SrIrGe<sub>2</sub> [Cmcm], 193Ir Mössbauer spectrum
functional: r2SCAN
Mössbauer quadrupole splitting of iridium: 1.18 mm/s
EFG tensor eigenvalue V<sub>zz</sub> for Ir: 6.75 ×10²¹ V/m²
asymmetry parameter of the electric field gradient at Ir: 0.91

V<sub>2</sub>PdPt<sub>9</sub> [P4/mmm]
functional: r2SCAN
Neel temperature: 252 K
T<sub>MF</sub>: 336 K
magnon bandwidth W: 352 meV
maximum magnon velocity: 35 km s⁻¹

CaMgTe<sub>2</sub> [R-3m]
functional: HSE06+SOC
number density of carriers of each sign without doping at 900 K: 1.3e+14 cm^-3

RbCuZrS3 [Cmcm], on the r2SCAN structure
functional: G₀W₀@HSE06
calculated E<sub>gap</sub>: 1.91 eV
experimental value: band gap 1.44 eV (diffuse reflectance)

Nb<sub>2</sub>NiSe<sub>2</sub>S<sub>4</sub> [C2/m]
functional: HSE06+SOC
undoped Seebeck coefficient along the second-best conducting direction at 300 K: 2 μV/K
undoped Seebeck coefficient along the second-best conducting direction at 900 K: -3 μV/K

ScNb<sub>6</sub>Cl<sub>18</sub> [R-3]
functional: r²SCAN+rVV10
mean atomic volume: 24.2 Å3/atom

EuPd2Pt3 [P6/mmm]
functional: r2SCAN
EFG tensor eigenvalue V<sub>zz</sub> for Pt: -14.3 ×10²¹ V/m²
asymmetry parameter of the electric field gradient at Pt: 0.78

diamond cubic Si [Fd-3m], Bi on Si's site next to Pt on Si's site
functional: HSE06
pairing energy (energy released on pairing) for Fermi level at the conduction band minimum: 0.70 eV